Formula  Space group  Case  Method  Remark  Result  measured
orthorhombic Mg2ZnO3(001)  Immm  13.6 Å film  GGA-PBEsol  doubtful: it includes the strain energy of another functional's geometry  surface energy 2.17 J/m2  -
WMoSi4  Cmmm  (010) surface, 3.9 Å film  RPBE  -  work function 4.35 eV  -
monoclinic Mg2Cd2HgTe3Se2  C2  -  r²SCAN  -  hole mass (harmonic mean over directions) 0.308 m_e; energy of mixing from Mg2Cd2HgTe5 and Mg2Cd2HgSe5 in the C2 structure 22.00 meV/atom  -
TaC  -  (110) film, about 10 Å thick, with V for the outermost Ta  GGA-PBE  -  mean distance to the nearest neighbour 2.117 Å; height between the outermost atoms 7.788 Å; distance from a replaced site to the nearest atom of the rest of the film 2.002 Å  -
monoclinic CoPt3Si4  Pm  neutral native silicon interstitial, 32-atom cell  GGA-PBE  -  largest shift of a host atom 2.062 Å  -
KAlF4  I-4m2  (100) surface, 7.3 Å film  GGA-PBEsol  -  ionization energy 9.06 eV  -
CaIn2P2  P63/mmc  (11-20) surface, 4.0 Å film  PW91  -  calculated band gap 0.66 eV  -
Cd5S4Se  R3m  (11-20) surface, 4.2 Å film  r²SCAN  -  electron affinity 3.72 eV  -
tetragonal NbN  I4_1md  -  r²SCAN  -  volume 10.9 Å³/atom  NbN (Fm-3m): volume 10.47 Å³/atom (diffraction)
orthorhombic NbMo(100)  Cmmm  11.3 Å film  GGA-PBE  -  density of states within about 0.2 eV of the Fermi level 1.286 states/eV per atom  -
NiAs-type CrTe(10-10)  -  10.5 Å film  DFT-LDA  -  density of states within about 0.2 eV of the Fermi level 0.581 states/eV per atom; spin polarisation near the Fermi level 32.94 %; largest spin moment on one atom 4.075 μB  -
orthorhombic ordered In0.5Ga0.5P(110)  Pmn2_1  7.1 Å film  r²SCAN  -  electron affinity 3.31 eV  -
Al4P3As  Cm  (010) surface, 5.9 Å film  GGA-PBE  -  ionization energy 5.47 eV  -
N-phase NaNbO3(11-20)  -  8.2 Å film  GGA-PBEsol  -  ionization energy 6.86 eV  -
monoclinic HfS3  P2_1/m  ultrathin sheet, 2 layers  optB86b-vdW  -  ionization energy 6.03 eV  -
LuBi  -  film, in (001) orientation,, about 12 Å thick, with As for the outermost Bi  GGA-PBE  -  work function 3.72 eV  -
monoclinic Co2AgCu2(001)  C2/m  4.3 Å film  RPBE  -  work function 3.96 eV  -
tetragonal Cs2NiO2(110)  I4/mmm  12.3 Å film  GGA-PBE  -  electron affinity 2.31 eV  -
monoclinic TiSnO4  P2_1/c  -  PBEsol+U  doubtful: it includes the strain energy of another functional's geometry  energy of mixing from SnO2 and TiO2 in the Pa-3 structure 5.266 meV/atom  -
In4Se3S  Pm  -  DFT-LDA  -  calculated band gap 0.21 eV  -
trigonal CdHgZnS3(11-20)  P3m1  6.0 Å film  GGA-PBE  -  electron affinity 4.20 eV  -
FeAl  Pm-3m  -  MS2  -  density of states within about 0.2 eV of the Fermi level 1.040 states/eV per atom; mean Fermi velocity 3.268 10⁵ m/s; spin polarisation near the Fermi level -71.56 %; largest spin moment on one atom 0.572 μB  ordered moment 0 μB (for Fe)
L12 MnPt3  -  substitutional chromium on the manganese site, 1 in 8  GGA-PBE  -  density of states within about 0.4 eV of the Fermi level 0.883 states/eV per atom; spin polarisation near the Fermi level 35.31 %; net spin moment of the cell 32.71 μB; largest spin moment on one atom 3.838 μB  -
monoclinic YNbO4  P2/c  substitutional scandium on the yttrium site, 1 in 4  GGA-PBEsol  -  calculated widest gap near the Fermi level 3.303 eV; calculated gap between filled and empty levels 3.303 eV  undoped YNbO4 (C2/c): band gap 4.4 eV (transmittance)